DFT results

GGA-PBE gives GeO$_{4}$Si in I-4, #82 (+1.5% biaxial strain in the (001) plane) a relative change in the (001) interplanar spacing of -1.002 %.
PBE+D3(BJ) predicts that CdMgTe$_{4}$Zn$_{2}$ in Pmm2, #25 (+3% uniaxial strain along [010]) has a V/N of 32 Å³/atom.
GGA-PBEsol gives rock-salt ScN in Fm-3m (-2.4% uniaxial strain along [110]) (remark: without LO-TO splitting) a highest-frequency Γ mode without LO–TO splitting of 343 cm-1. Measurements on ScN (Fm-3m) find a highest zone-centre phonon of 340.7 cm⁻¹ (film, spectroscopic ellipsometry).
GFN1-xTB (tight binding) predicts that Sn3Si in P3m1 (-3% biaxial strain in the (0001) plane, other dimensions held) has a strain energy of 21.20 meV per atom and an average in-plane normal stress (+ tensile, − compressive) of -4.059 GPa.
GGA-PBEsol predicts that BaSrZr2O6 in I-42m (remark: doubtful: it includes the strain energy of another functional's geometry) has an E$_{form}$ of -3.4 eV/atom.
HSE06@PBE predicts that BiNaO$_{2}$ in P2$_{1}$/m, #11 has a theoretical min. direct gap of 2.872 eV.
r²SCAN predicts that NiPtRu$_{2}$ in P3m1, #156 (-1.5% biaxial strain in the (0001) plane) has a lattice parameter a of 2.668 Å, a cell length c of 8.542 Å, a mass density of 14.38 g/cc, a nearest-neighbor distance averaged over all atoms of 2.570 Å, a d$_{min}$(Pt–first shell) of 2.648 Å and a largest Pt–ligand distance in the first coordination shell of 2.784 Å.
rev-vdW-DF2 predicts that Mo$_{2}$SeTe$_{3}$ in P3m1, #156 (-1% biaxial strain in the (0001) plane) has a V/N of 24 Å³/atom.
GGA-PBEsol predicts that BaHfO$_{6}$SrTi in P4$_{2}$/mmc, #131 has a V/N of 13 Å³/atom.
LDA predicts that BaCuFeO$_{5}$Y in P4mm, #99 has a lattice parameter a of 3.818 Å, a cell length c of 7.361 Å, a mass density of 6.586 g/cc, a nearest-neighbor distance averaged over all atoms of 2.039 Å, a d$_{min}$(Fe–first shell) of 1.834 Å and a largest Fe–ligand distance in the first coordination shell of 1.937 Å. As measured, it has a = 3.893 Å (oxygen-deficient perovskite, tetragonal, neutron powder diffraction).
GGA-PBE gives aluminum tantalate in Cmc2$_{1}$, #36 (on the lattice of ScTaO4) a theoretical band gap of 3.5 eV.
LDA predicts that NiPtSi in I-4m2, #119 has a density of states within about 0.2 eV of the Fermi energy of 0.508 states/eV per atom and an average Fermi velocity of 5.741 10⁵ m/s.
PET-OMat-S (machine-learned potential) gives N$_{3}$NbTaV in P3m1, #156 a V/N of 10 Å³/atom.
GGA-PBE gives CoSnTi in P6$_{3}$/mmc, #194 a density of states within about 0.2 eV of the Fermi energy of 0.880 states/eV per atom.
PBE+D3(BJ) gives SnSeTe in R3m (on the lattice of MoSeTe) a theoretical band gap of 0.0 eV.
PET-OMat-S (machine-learned potential) predicts that Ba2AsSbS6 in Fm-3m has an E$_{form}$ of -0.8 eV/atom.
GGA-PBE predicts that CoNi3Cu8 in Pm-3m has a density of states within about 0.4 eV of the Fermi energy of 0.878 states/eV per atom, a near-E$_{F}$ spin polarization of -25.02 % and a maximum atom-resolved spin moment of 1.625 μB.
PET-OMAD-S (machine-learned potential) gives As$_{2}$BIn$_{2}$Sb in Imm2, #44 a V/N of 24 Å³/atom.
PBE+D3(BJ) predicts that cadmium chloride in R-3m, #166 (+2% uniaxial strain along [11-20]) has a softest optical mode frequency at q = 0 (negative if unstable) of 124.5 cm-1, an average ε$_{∞}$ of 3.468 and an isotropically averaged refractive index n(λ → ∞) of 1.862. Measurements on unstrained CdCl2 (R-3m) find a refractive index of 1.85 (at 589 nm, middle principal value).
rev-vdW-DF2 gives silver telluride in Cmce, #64 (remark: doubtful: it includes the strain energy of another functional's geometry) an E$_{form}$ of 0.0 eV/atom. Measurements on Ag2Te (P21/c) find a formation enthalpy of -37.22 kJ/mol, or -0.1286 eV/atom (tabulated standard enthalpy of formation).
SevenNet-l3i5 (machine-learned potential) gives AsBiMn$_{2}$ in P-6m2, #187 an E$_{form}$ of 0.0 eV/atom.
GGA-PBEsol gives Zn5S2Se2Te in R3m a lattice parameter a of 3.969 Å, a cell length c of 48.76 Å, a mass density of 5.067 g/cc and a nearest-neighbor distance averaged over all atoms of 2.395 Å.
GGA-PBEsol gives HfO$_{6}$PbSr$_{2}$ in P4/m, #83 an E$_{form}$ of -2.6 eV/atom.
GGA-PBE predicts that A15 Ti3Ir in Pm-3n has a lattice parameter a of 5.016 Å, a mass density of 8.837 g/cc, a nearest-neighbor distance averaged over all atoms of 2.582 Å, a d$_{min}$(Ti–first shell) of 2.508 Å and a largest Ti–ligand distance in the first coordination shell of 3.072 Å. Experimentally, it has a = 5.009 Å (A15).
EAM (force field) gives V in Im-3m (+0.5% biaxial strain in the (110) plane) a strain energy of 0.437 meV per atom and an average in-plane normal stress (+ tensile, − compressive) of 0.992 GPa.
RPBE predicts that CoHf$_{3}$Hg$_{2}$Y$_{3}$ in Amm2, #38 (-2.4% uniaxial strain along [010]) has a theoretical band gap of 0.0 eV.
GGA-PBEsol gives Ir$_{2}$PdPt$_{3}$Si$_{3}$ in Amm2, #38 a density of states within about 0.2 eV of the Fermi energy of 0.425 states/eV per atom.
MACE-MPA-0 (machine-learned potential) predicts that BiLiO$_{6}$Te in Imma, #74 has an E$_{form}$ of -1.1 eV/atom.
rSCAN predicts that InPd in Pm-3m, #221 (at 2.5 GPa) has a density of states within about 0.2 eV of the Fermi energy of 0.310 states/eV per atom and an average Fermi velocity of 11.61 10⁵ m/s.
revTPSS gives diiron silicide in P6$_{3}$/mmc, #194 a density of states within about 0.2 eV of the Fermi energy of 0.845 states/eV per atom, a near-E$_{F}$ spin polarization of -42.64 % and a maximum atom-resolved spin moment of 2.132 μB.
SevenNet-0 (machine-learned potential) predicts that BaTiO2 in R3m has an elastic tensor component C$_{44}$ of 21.11 GPa, a ν$_{VRH}$ of 0.393, an isotropic aggregate V$_{P}$ of 4.275 km/s, a v$_{t}$ (polycrystal) of 1.794 km/s and a Θ$_{D}$ (elastic) of 228.2 K.
MACE-MPA-0 (machine-learned potential) predicts that RuNi3Ge2Si2 in Pm has an incompressibility of 154 GPa.